Simulation summary

Experimentally, Sc2Co (I4/mcm) has a = 6.377, c = 5.618 Å (diffraction). According to HSE06+D3, Sc2Co (I4/mcm) has a cell parameter a of 6.273 Å and a unit cell dimension c of 5.639 Å.
Measurements on ScPd (Pm-3m) find a volume of 17.69 Å³/atom (diffraction). According to r2SCAN meta-GGA, CsCl-type ScPd has a cell volume per atom of 17.9 Å³ per atom.
According to HSE06+D3, KBO2 (R-3c) has a calculated VBM–CBM gap of 6.10 eV.
According to r²SCAN+D3, FeOCl (ferric oxychloride) (Pmmn, No. 59) has an elastic stiffness c33 of 30.0 GPa, an elastic stiffness c44 of 11.5 GPa and an elastic stiffness c66 of 56.1 GPa.
Experiment gives IrGe (Pnma) a volume of 15.37 Å³/atom (diffraction). According to r²SCANh, IrGe (Pnma, No. 62) has a cell volume per atom of 15.4 Å³ per atom.
Measurements on SiP2 (Pnma) find an optical gap of 2.06 eV (5.5 K, A-exciton photoluminescence). At the rVV10 level, pyrite-type SiP2 (Pa-3) shows a calculated VBM–CBM gap of 0.00 eV.
Experiment gives CuFe2O4 (tetragonal, I41/amd) a formation enthalpy of -969 kJ/mol, or -1.435 eV/atom (298 K). At the PBE+D3 level, inverse spinel copper(II) ferrite (Imma, No. 74) (remark: D3 may have made this false) shows a heat of formation of -1.07 eV atom⁻¹.
In the lab, AuI (P42/ncm) shows a volume of 32.48 Å³/atom (diffraction). According to B3LYP, AuI (gold monoiodide) (P4₂/ncm, No. 138) (remark: it relaxed far from the starting structure) has a cell volume per atom of 81.2 Å³ per atom.
At the PBE0 level, CaZn₂ (Imma, No. 74) shows a polycrystalline shear modulus G of 25.5 GPa, a tensile modulus (isotropic) of 64.2 GPa, a ν (polycrystalline) of 0.258, an elastic stiffness c11 of 111 GPa, an elastic stiffness c12 of 11.1 GPa and an elastic stiffness c13 of 27.0 GPa.
At the r²SCAN0 level, LaFe4Sb12 (Im-3) shows a cell volume per atom of 23.7 Å³ per atom.
Measurements on Rh2O3 (phase not stated) find a formation enthalpy of -383 kJ/mol (298 K). According to DFT-LDA, Rh₂O₃ (rhodium sesquioxide) (R3̄c, No. 167) has a heat of formation of -0.99 eV atom⁻¹.
In experiments on GeO2 (P3121), a = 4.98 Å (quartz). According to HSEsol, alpha-quartz germanium oxide (P3₁21, No. 152) has a cell parameter a of 4.997 Å and a unit cell dimension c of 5.641 Å.
At the HSE06+D3 level, BaY₂ZnO₅ (Pnma, No. 62) shows a high-frequency dielectric constant of 3.97.
According to DFT-LDA, Bi₂MnTe₄ (manganese bismuth telluride) (R3̄m, No. 166) has a heat of formation of -0.06 eV atom⁻¹.
Measurements on Ta (Im-3m) find a C44 of 82.5 GPa (single crystal). According to HSEsol, bcc tantalum metal has an elastic stiffness c33 of 294 GPa, an elastic stiffness c44 of 84.4 GPa and an elastic stiffness c66 of 84.4 GPa.
According to HSEsol, Cr₂GaC (chromium gallium carbide) (P6₃/mmc, No. 194) has a m_spin(Cr) of 2.15 Bohr magnetons.